Calculated properties

Q: What does PBE+D3 give for Bi3S3SbTe3 (Cm)?
A: The atomic volume is 30.3 Å³/atom.

Task: estimate the MACE-MPA-0 (machine-learned potential) result for Li4TaNb3O12 (R3).
Answer: atomic volume 11.1 Å³/atom

Task: estimate the DFT-PBE result for Sc3InN4 (R-3m).
Answer: atomic volume 11.9 Å³/atom

Task: estimate the PET-OMat-S (machine-learned potential) result for MgMn6Sn5Ge (P6mm).
Answer: atomic volume 17.2 Å³/atom

Task: estimate the GFN1-xTB (tight binding) result for AsIn3P2 (I-4m2).
Answer: atomic volume 27.0 Å³/atom

Q: What does DFT (LDA) give for Al4Cd2SSe7 (R3m)?
A: The atomic volume is 21.7 Å³/atom.

Task: estimate the DFT (r2SCAN) result for Al3Cu (Pm-3m).
Answer: atomic volume 14.7 Å³/atom

Task: estimate the GFN1-xTB (tight binding) result for GeN4Si2 (P21/m).
Answer: atomic volume 11.8 Å³/atom

Measurements on Ba2CdAs2 (Cmc21) find a volume of 32.18 Å³/atom (150 K, diffraction).
Q: What does PET-MAD-S 1.6 (machine-learned potential) give for Ba2CdAs2 (Cmc21)?
A: The atomic volume is 32.8 Å³/atom.

Task: estimate the SevenNet-0 (machine-learned potential) result for GeHfO8SiZr (Pmmm).
Answer: atomic volume 11.1 Å³/atom

Task: estimate the Stillinger-Weber (force field) result for CdSSe4Zn4 (Imm2).
Answer: atomic volume 23.1 Å³/atom

Q: What does DFT (r2SCAN) give for GePt2SnY2 (P-4m2)?
A: The atomic volume is 23.1 Å³/atom.

Q: What does SevenNet-l3i5 (machine-learned potential) give for SrSO3 (P21/m)?
A: The atomic volume is 14.9 Å³/atom.

Q: What does DFT (r2SCAN) give for B4BrClLa2O8 (P1)?
A: The atomic volume is 13.8 Å³/atom.

Experimentally, AuMg (Pm-3m) has a volume of 17.48 Å³/atom (diffraction).
Q: What does EAM (force field) give for B2 AuMg?
A: The atomic volume is 19.1 Å³/atom.

Q: What does DFT-PBE give for Co2Ni2CuPd3 (Pmm2)?
A: The atomic volume is 12.8 Å³/atom.